rhombohedral Al2MgS2Se2 (space group R-3m), I_Se, -2.4% biaxial strain in the (0001) plane (indexed on the ordered cell), 12.5% I doping by PBE+D3(BJ) => lattice constant a 3.694 Å, lattice constant c 38.15 Å, mean distance from the doped site to its 3 nearest neighbours 2.807 Å, change in volume per atom 0.898 %
monoclinic Mo2WTa2 (space group C2/m) by PET-MAD-S 1.6 (machine-learned potential) => volume 16.6 Å³/atom
rock-salt RbCl (space group Fm-3m), (001) surface, 19.6 Å film by SevenNet-l3i5 (machine-learned potential) => surface energy 0.10 J/m2
hexagonal ordered W0.5Mo0.5S2 (space group P-6m2), Ta_W, site fraction 1/4 by DFT-PBEsol (remark: doubtful: it includes the strain energy of another functional's geometry) => substitution energy -0.55 eV
monoclinic InBi2SbTe6 (space group Pm), two-dimensional crystal, layer number N = 1 by PBE+D3(BJ) => hole mass (harmonic mean over directions) 0.323 m_e
orthorhombic ordered Sn0.75Ge0.25O2 (space group Pmmm), neutral V_Sn (site 1 of 3), supercell size: 24 atoms, reference: pure elements by DFT-PBEsol => defect formation energy 11.69 eV
orthorhombic SnGeSi4 (space group Imm2) by DFT (r2SCAN) => mean electron mass 0.28 m_e
Au, (111) film, about 12 Å thick, with Ag for the outermost Au by DFT-PBEsol => density of states within about 0.2 eV of the Fermi level 0.290 states/eV per atom
C54 TiGe2 (space group Fddd), (100) surface, 11.2 Å film by DFT (LDA) => work function 4.30 eV
β-Ge3N4 (space group P63/m), (0001)-oriented surface, 4.7 Å slab by DFT-PBE => electron affinity 5.77 eV
Be6TeS5 (space group Cm) by PET-MAD-S 1.6 (machine-learned potential) => bulk modulus 91 GPa
triclinic SnMg4GeSi2N8 (space group P1) by DFT-PBEsol => static permittivity 9.4
In3Ga4As7 (space group Cm), neutral As vacancy (site 1 of 7), 42-atom cell, from the pure elements by DFT-PBE => defect formation energy 1.91 eV
triclinic ZnHg2Te3 (space group P1), neutral V_Te (site 4 of 6), 24-atom simulation cell by HSEsol => calculated widest gap near the Fermi level 1.102 eV, calculated gap between filled and empty levels 1.102 eV
tetragonal In2FeS4 (space group I41/amd), Ag_Fe, site fraction 1/4 by rSCAN => density of states within about 0.4 eV of the Fermi level 0.201 states/eV per atom, spin polarisation near the Fermi level -98.11 %, net spin moment of the cell 13 μB, largest spin moment on one atom 3.591 μB
DyGa2 (space group P6/mmm) by DFT-PBE => lattice constant a 4.254 Å, lattice constant c 4.178 Å, density 7.658 g/cm³, mean distance to the nearest neighbour 2.712 Å, shortest distance between two atoms 2.456 Å; vs expt.: a = 4.199, c = 4.066 Å (diffraction)
Sc4In3N7 (space group C2/m), Pb substituting for In (site 1 of 2), 16.7% Pb by DFT-PBE => calculated widest gap near the Fermi level 0.815 eV, calculated gap between filled and empty levels 0.000 eV
In3P2As (space group Imm2) by HSE06@PBE => calculated band gap 1.09 eV
monoclinic Al3Ag (space group C2/m) by EAM (force field) => volume 16.7 Å³/atom
trigonal V2Nb3Ta3N8 (space group P3m1) by DFT-PBEsol => lattice constant a 2.889 Å, lattice constant c 22.44 Å
MgZnSi2N4 (space group Pc) by DFT-PBEsol => energy of formation -1.13 eV/atom
cubic CaB6 (space group Pm-3m) by DFT-PBE => volume 10.2 Å³/atom; vs expt.: volume = 10.17 Å³/atom (diffraction)
β-MoSi2 (space group P6222), (0001)-oriented surface, 13.1 Å slab by DFT-PBEsol => calculated band gap 0.00 eV
tetragonal Pt2Rb3CsCl12 (space group P-4m2) by MACE-MPA-0 (machine-learned potential) => bulk modulus 10 GPa
CdGeN2 (space group P3m1), (11-20) surface, 4.9 Å film by WC => electron affinity 5.02 eV
rhombohedral PdPtK4 (space group R-3m) by DFT-PBEsol => lattice constant a 5.350 Å, lattice constant c 26.21 Å, density 3.510 g/cm³, mean distance to the nearest neighbour 3.249 Å, shortest distance between two atoms 3.227 Å
cubic LaO (space group Fm-3m), (110)-oriented surface, 9.0 Å slab by DFT-PBEsol => mean distance to the nearest neighbour 2.457 Å, distance between the film's outermost nuclei 7.176 Å, shortest distance between two atoms 2.381 Å
monoclinic CuAgCs2O2 (space group C2/m) by revPBE => mean electron mass 1.08 m_e
monoclinic ordered Si1.5Ge1.5N4 (space group Pm), Bi_Ge (site 1 of 3), site fraction 1/6 by DFT (r2SCAN) => calculated widest gap near the Fermi level 1.112 eV, calculated gap between filled and empty levels 0.121 eV
trigonal Ga3P2As (space group P3m1), (11-20)-oriented surface, 3.9 Å slab by DFT-PBEsol => ionization energy 5.45 eV
α-HgI2 (space group P42/nmc), two-dimensional crystal, layer count 2 by PBE+D3(BJ) => electron affinity 4.56 eV
orthorhombic SnMg2O4 (space group Pbam), (100)-oriented surface, 13.0 Å slab by DFT (r2SCAN) => electron affinity 4.45 eV